Computed values

Measurements on Si0.75Ge0.25 (diamond-type random alloy, Fd-3m) find a highest zone-centre phonon of 502 cm⁻¹ (film, 300 K, Raman scattering). According to Tersoff (force field), orthorhombic GeSi₃ (Pmn2₁, no. 31) (under biaxial strain of +0.75% in the (001) plane) (remark: without LO-TO splitting) has a highest-frequency Γ mode without LO–TO splitting of 520 cm^-1.
According to revPBE, monoclinic Cd₄TeSeS₂ (Cm, no. 8) (remark: without LO-TO splitting) has a highest-frequency Γ mode without LO–TO splitting of 243 cm^-1.
At the WC level, tetragonal TiNbCN (P4/mmm, no. 123) (remark: without LO-TO splitting) shows a highest-frequency Γ mode without LO–TO splitting of 615 cm^-1.
As measured, unstrained Y2O3 (Ia-3) has a highest zone-centre phonon of 592 cm⁻¹ (powder, Raman). At the DFT-PBE level, orthorhombic Y₂O₃ (Pbcn, no. 60) (at the lattice parameters of In₂O₃) (remark: without LO-TO splitting) shows a highest-frequency Γ mode without LO–TO splitting of 629 cm^-1.
According to DFT-PBE, monoclinic HfSiGe₂ (Pm, no. 6) (remark: without LO-TO splitting) has a highest-frequency Γ mode without LO–TO splitting of 335 cm^-1.
At the DFT-PBEsol level, orthorhombic TiNbAl₂ (Pmmm, no. 47) (at the lattice parameters of TiWAl₂) (remark: without LO-TO splitting) shows a highest-frequency Γ mode without LO–TO splitting of 348 cm^-1.
At the DFT-PBEsol level, hexagonal HfZr (P6̄m2, no. 187) (under biaxial strain of +3% in the (0001) plane) (remark: without LO-TO splitting) shows a highest-frequency Γ mode without LO–TO splitting of 145 cm^-1.
At the MACE-MPA-0 (machine-learned potential) level, rhombohedral AlB₄N₄P (R3m, no. 160) (remark: without LO-TO splitting) shows a highest-frequency Γ mode without LO–TO splitting of 1096 cm^-1.
As measured, SnS2 (P-3m1) has a highest zone-centre phonon of 339 cm⁻¹ (single crystal, room-temperature far-infrared reflectivity). According to SevenNet-l3i5 (machine-learned potential), SnS2 (I-42d) (remark: doubtful: it relaxed to a cell whose proportions differ from the given one's by over 8%; without LO-TO splitting) has a highest-frequency Γ mode without LO–TO splitting of 351 cm^-1.
According to DFT-PBEsol, tetragonal HfGeO₄ (P4̄2₁m, no. 113) ((001) plane strained biaxially by +2.4%, remaining dimensions unchanged) (remark: without LO-TO splitting) has a highest-frequency Γ mode without LO–TO splitting of 754 cm^-1.
At the PET-MAD-S 1.6 (machine-learned potential) level, Cd4BeTe5 (R3m) (remark: without LO-TO splitting) shows a highest-frequency Γ mode without LO–TO splitting of 463 cm^-1.
At the DFT-PBE level, isoferroplatinum (FePt₃) (remark: not the ground state; without LO-TO splitting) shows a highest-frequency Γ mode without LO–TO splitting of 181 cm^-1.
Experimentally, ZnS (F-43m) has a highest zone-centre phonon of 278 cm⁻¹ (at 16 K, by Raman scattering). According to SevenNet-0 (machine-learned potential), wurtzite ZnS (P63mc) (remark: without LO-TO splitting) has a highest-frequency Γ mode without LO–TO splitting of 297 cm^-1.
At the DFT-PBEsol level, CuPt-ordered GaAlAs2 (R3m) (+2.4% uniaxial strain along [0001]) (remark: without LO-TO splitting) shows a highest-frequency Γ mode without LO–TO splitting of 350 cm^-1.
According to MACE-MPA-0 (machine-learned potential), monoclinic LuAlNb₂O₈ (Cm, no. 8) (remark: without LO-TO splitting) has a highest-frequency Γ mode without LO–TO splitting of 871 cm^-1.
According to PET-OMAD-S (machine-learned potential), cubic K₂GaBO₄ (F4̄3m, no. 216) (pressurized to 5 GPa) (remark: without LO-TO splitting) has a highest-frequency Γ mode without LO–TO splitting of 1073 cm^-1.
According to PET-OMat-S (machine-learned potential), rhombohedral Co₂Ni₂Al₃ (R3̄m, no. 166) (remark: without LO-TO splitting) has a highest-frequency Γ mode without LO–TO splitting of 370 cm^-1.
According to SevenNet-l3i5 (machine-learned potential), tetragonal Y₂ScAlN₄ (I4/mmm, no. 139) (remark: without LO-TO splitting) has a highest-frequency Γ mode without LO–TO splitting of 621 cm^-1.
At the DFT-PBE level, RbBiO2 (C2/c) (remark: without LO-TO splitting) shows a highest-frequency Γ mode without LO–TO splitting of 525 cm^-1.
In the lab, YTiO3 (Pnma) shows a highest zone-centre phonon of 650 cm⁻¹ (single crystal, 80 K, polarized Raman scattering). At the DFT-PBE level, YTiO3 (Pm-3m) (remark: without LO-TO splitting) shows a highest-frequency Γ mode without LO–TO splitting of 669 cm^-1.
At the DFT-PBE level, tetragonal ZrNbN₂ (P4/mmm, no. 123) (under biaxial strain of +1.2% in the (001) plane) (remark: without LO-TO splitting) shows a highest-frequency Γ mode without LO–TO splitting of 504 cm^-1.
As measured, unstrained InGaP2 (alloy, F-43m) has a highest zone-centre phonon of 372 cm⁻¹ (infrared transmission). According to PET-MAD-S 1.6 (machine-learned potential), tetragonal InGaP₂ (P4̄m2, no. 115) (at the lattice parameters of InGaAs₂) (remark: without LO-TO splitting) has a highest-frequency Γ mode without LO–TO splitting of 297 cm^-1.
In experiments on unstrained NbP (non-centrosymmetric body-centred tetragonal (NbAs type), I41md), the highest zone-centre phonon is 389.2 cm⁻¹ (single crystal, 300 K, polarized micro-Raman). According to DFT-PBEsol, tetragonal NbP (I4₁md, no. 109) (uniaxial [110] strain of -3%) (remark: without LO-TO splitting) has a highest-frequency Γ mode without LO–TO splitting of 406 cm^-1.
At the PBE+D3(BJ) level, ZrTiS4 (P-3m1) (+3.6% shear strain between [0001] and [1-100]) (remark: without LO-TO splitting) shows a highest-frequency Γ mode without LO–TO splitting of 368 cm^-1.
At the SevenNet-0 (machine-learned potential) level, Mg5Cd3S8 (P-4) (remark: without LO-TO splitting) shows a highest-frequency Γ mode without LO–TO splitting of 343 cm^-1.
According to PET-OMAD-S (machine-learned potential), TlGaSeTe (Fmmm) (remark: without LO-TO splitting) has a highest-frequency Γ mode without LO–TO splitting of 244 cm^-1.
In the lab, unstrained PbO2 (P42/mnm) shows a highest zone-centre phonon of 653 cm⁻¹ (Raman). At the DFT (LDA) level, scrutinyite (PbO₂) (under biaxial strain of +1% in the (100) plane) (remark: doubtful: it relaxed to a cell whose proportions differ from the given one's by over 8%; without LO-TO splitting) shows a highest-frequency Γ mode without LO–TO splitting of 591 cm^-1.
According to PET-MAD-S 1.6 (machine-learned potential), orthorhombic Ta₃VSe₁₀ (Amm2, no. 38) (remark: without LO-TO splitting) has a highest-frequency Γ mode without LO–TO splitting of 345 cm^-1.
At the PET-OMat-S (machine-learned potential) level, orthorhombic Cu₆AlBi (Pmm2, no. 25) (remark: without LO-TO splitting) shows a highest-frequency Γ mode without LO–TO splitting of 300 cm^-1.
At the PET-OMAD-S (machine-learned potential) level, cubic LiMg₂Pt (Fm3̄m, no. 225) ((001) plane strained biaxially by +1%, remaining dimensions unchanged) (remark: without LO-TO splitting) shows a highest-frequency Γ mode without LO–TO splitting of 350 cm^-1.
According to PET-OMat-S (machine-learned potential), hexagonal CoSe (P6₃/mmc, no. 194) (uniaxial [0001] strain of -3.6%) (remark: without LO-TO splitting) has a highest-frequency Γ mode without LO–TO splitting of 269 cm^-1.
According to SevenNet-0 (machine-learned potential), orthorhombic Mn₃Fe₃Ga₂ (Amm2, no. 38) (remark: without LO-TO splitting) has a highest-frequency Γ mode without LO–TO splitting of 255 cm^-1.